According to HSE06@PBE, cubic perovskite ZrBaO$_{3}$ (-2.4% [110] uniaxial strain) has a theoretical direct band gap of 5.084 eV. When unstrained ZrBaO3 (cubic perovskite, Pm-3m) is measured, the smallest direct gap is 5.3 eV (Γ-Γ).
At the HSE06@PBE level, GaLaBaO$_{4}$ [No. 107] (+3% [001] uniaxial strain) shows a theoretical direct band gap of 4.527 eV.
At the HSE06@PBE level, a sheet of ZrS2 shows a theoretical direct band gap of 2.895 eV.
At the vdW-DF-C09 level, 4H-SiC (+1.5% isotropic strain within the (0001) plane) shows a theoretical direct band gap of 3.276 eV. Experiment gives unstrained SiC (3C, F-43m) a smallest direct gap of 6.0 eV (298 K).
At the PBE level, ZnCd$_{2}$SSe$_{2}$ [No. 8] shows a theoretical direct band gap of 0.780 eV.
According to HSE06@PBE, Sn$_{2}$S$_{3}$Se [No. 8] (+0.75% isotropic strain within the (100) plane) has a theoretical direct band gap of 1.864 eV.
According to HSEsol, HfGeO$_{4}$ [No. 113] has a theoretical direct band gap of 4.275 eV.
According to PBE0, 1T-HfSe$_{2}$ [No. 164] (-3% isotropic strain within the (0001) plane) (remark: doubtful: the step to a band edge, which was taken from another method's bands, may not hold here) has a theoretical direct band gap of 2.371 eV. As measured, unstrained HfSe2 (1T, P-3m1) has a smallest direct gap of 2.02 eV (reflectivity).
According to r²SCAN+D3(BJ), orthorhombic SiSe$_{2}$ (+3% isotropic strain within the (100) plane) has a theoretical direct band gap of 2.444 eV.
According to PBE+D3(BJ), Na$_{2}$S$_{3}$ [No. 36] has a theoretical direct band gap of 1.274 eV.
At the PBEsol level, NbScO$_{4}$ [No. 115] shows a theoretical direct band gap of 2.103 eV. When NbScO4 (monoclinic wolframite-type, P2/c) is measured, the band gap is 4.8 eV (powder, UV-vis diffuse reflectance).
At the PBEsol level, delafossite TaAgN$_{2}$ shows a theoretical direct band gap of 1.146 eV.
According to HSE06@PBE, Al$_{2}$YLaO$_{6}$ [No. 44] has a theoretical direct band gap of 6.127 eV.
According to PBEsol, Ge$_{2}$ZrHfO$_{6}$ [No. 123] (lattice fixed to that of Ge$_{2}$ZrTiO$_{6}$) has a theoretical direct band gap of 1.619 eV.
At the HSE06 level, a freestanding sheet of W$_{2}$SSe$_{3}$ shows a theoretical direct band gap of 2.036 eV.
At the PBE0@PBE level, 2H-SiGe shows a theoretical direct band gap of 1.699 eV.